{"formula": "Ba4PI5", "sg": "#12", "xc": "r²SCAN", "lattice constant a [Å]": 21.45, "b [Å]": 4.926, "unit-cell parameter c [Å]": 9.596, "D_calc [g/cc]": 4.148, "average nearest-neighbor distance [Å]": 3.374, "β angle of the conventional unit cell [degrees]": 106.4}
{"formula": "CaNi2Ga", "sg": "R-3m", "xc": "M06-SX", "D(E) averaged from about 0.2 eV below to about 0.2 eV above EF [states/eV per atom]": 0.360, "mean Fermi velocity ⟨vF⟩ [10⁵ m/s]": 7.302}
{"formula": "TiTaNi", "sg": "#69", "xc": "HSE", "remark": "doubtful: it includes the strain energy of another functional's geometry", "ΔHf [eV per atom]": -0.22}
{"formula": "ordered PtAl0.25Ga0.75", "sg": "#229", "xc": "vdW-DF3-opt2", "remark": "doubtful: the cell and its end members may not have kept one structure", "excess enthalpy over a mechanical mixture of Pm-3m PtAl and Pm-3m PtGa [meV per atom]": 13.16}
{"formula": "WMoIrCu", "sg": "#47", "xc": "r²SCAN", "cell volume per atom [A^3/atom]": 14.3}
{"formula": "GaAsSiSe", "sg": "#156", "xc": "r²SCAN+D3(BJ)", "cell volume per atom [A^3/atom]": 23.7}
{"formula": "Nb3CoIr2Al6", "sg": "#65", "xc": "r²SCAN", "ΔHf [eV per atom]": -0.63}
{"formula": "RbIO3", "sg": "R3m", "case": "on the lattice of CsIO3", "experimental value": "unstrained RbIO3 (R3m): band gap 4.0 eV (powder)", "xc": "DD-r²SCANH", "calculated bandgap energy [eV]": 6.31}
{"formula": "BaAu2Cu3", "sg": "#191", "xc": "GGA-PBEsol", "elastic stiffness coefficient c33 [GPa]": 178.6, "elastic stiffness coefficient c44 [GPa]": 35.61, "direction-averaged ωp [eV]": 5.329, "unscreened plasma energy in the basal plane [eV]": 4.372, "Drude ħω_p (c-axis component) [eV]": 6.853, "bulk resistivity × MFP, directional mean [10⁻¹⁶ Ω m²]": 12.85}
{"formula": "ordered Ge0.125Si0.875", "sg": "#25", "case": "uniaxial [001] strain of +2%", "xc": "M06-2X", "calculated bandgap energy [eV]": 2.95}
{"formula": "LaPtNi", "sg": "#74", "xc": "GGA-PBEsol", "resistivity ρ at 300 K [μΩ cm]": 29.3}
{"formula": "ZnSnSe", "sg": "#156", "xc": "r²SCAN", "D(E) averaged from about 0.2 eV below to about 0.2 eV above EF [states/eV per atom]": 0.332, "mean Fermi velocity ⟨vF⟩ [10⁵ m/s]": 8.363}
{"formula": "AgAlSiO4", "sg": "#82", "xc": "HSE", "calculated bandgap energy [eV]": 4.06}
{"formula": "Nb4SiC2P", "sg": "P-6m2", "xc": "r²SCAN", "cell volume per atom [A^3/atom]": 13.8}
{"formula": "Li2CdPbBr6", "sg": "R3", "xc": "GGA-PBEsol", "ΔHf [eV per atom]": -1.25}
{"formula": "TiSiC2", "sg": "P-4m2", "xc": "SCAN", "ΔHf [eV per atom]": -0.17}
{"formula": "MgZn2O3", "sg": "P3m1", "case": "+3% biaxial strain in the (0001) plane", "xc": "PET-OMAD-S+D3(BJ) (machine-learned potential)", "average lattice thermal conductivity at 300 K [W/m·K]": 31.61, "lattice thermal conductivity perpendicular to the c axis at 300 K [W/m·K]": 34.76, "c-axis lattice thermal conductivity at 300 K [W/m·K]": 25.32, "orientation-averaged phonon thermal conductivity at 300 K for isotopically pure material [W/m·K]": 33.73}
{"formula": "BaAuGe3", "sg": "I4mm", "xc": "HSE", "cell volume per atom [A^3/atom]": 22.6}
{"formula": "HfPd2", "sg": "#70", "xc": "HSE12", "D(E) averaged from about 0.2 eV below to about 0.2 eV above EF [states/eV per atom]": 0.137}
{"formula": "ordered BaLaAgSe0.5S2.5", "sg": "#8", "xc": "MS1", "calculated bandgap energy [eV]": 1.60}
{"formula": "BaGa2", "sg": "#141", "xc": "GGA-PBEsol", "ΔHf [eV per atom]": -0.42}
{"formula": "ordered K0.5Li0.5F", "sg": "#166", "xc": "r²SCAN", "cell volume per atom [A^3/atom]": 20.2}
{"formula": "Ni3ZnSi2", "sg": "P6/mmm", "xc": "GGA-PBEsol", "cell volume per atom [A^3/atom]": 12.8}
{"formula": "Ga2BP3", "sg": "#156", "case": "(0001) in-plane biaxial strain of -1.5%", "xc": "PET-OMat-S (machine-learned potential)", "average lattice thermal conductivity at 300 K [W/m·K]": 30.90, "lattice thermal conductivity perpendicular to the c axis at 300 K [W/m·K]": 31.20, "c-axis lattice thermal conductivity at 300 K [W/m·K]": 30.28, "orientation-averaged phonon thermal conductivity at 300 K for isotopically pure material [W/m·K]": 32.48}
{"formula": "YLuInF7", "sg": "#38", "xc": "HSE", "calculated bandgap energy [eV]": 5.18}
{"formula": "BeCd3Te4", "sg": "#38", "xc": "GGA-PBEsol", "lowest Γ-point phonon frequency excluding acoustic modes (imaginary reported as negative) [cm⁻¹]": 24.15, "average lattice thermal conductivity at 300 K [W/m·K]": 3.579, "orientation-averaged phonon thermal conductivity at 300 K for isotopically pure material [W/m·K]": 3.640}
{"formula": "CsAgCaH4", "sg": "#107", "xc": "GGA-PBEsol", "ΔHf [eV per atom]": 0.03}
{"formula": "V3Mo3Al2C4", "sg": "#164", "xc": "HISS", "D(E) averaged from about 0.4 eV below to about 0.4 eV above EF [states/eV per atom]": 0.465}
{"formula": "ZrTiRu", "sg": "#107", "xc": "LDA", "calculated bandgap energy [eV]": 0.00}
{"formula": "Nb2B", "sg": "#160", "xc": "HSE12s", "calculated bandgap energy [eV]": 0.00}
{"formula": "InAl2As3", "sg": "#44", "case": "(001) in-plane biaxial strain of -1.2%", "xc": "HSE12", "calculated bandgap energy [eV]": 2.19}
{"formula": "Zn2Al", "sg": "#164", "xc": "LDA", "remark": "doubtful: the k-mesh, or the interpolation on it, may be too coarse", "D(E) averaged from about 0.2 eV below to about 0.2 eV above EF [states/eV per atom]": 0.218}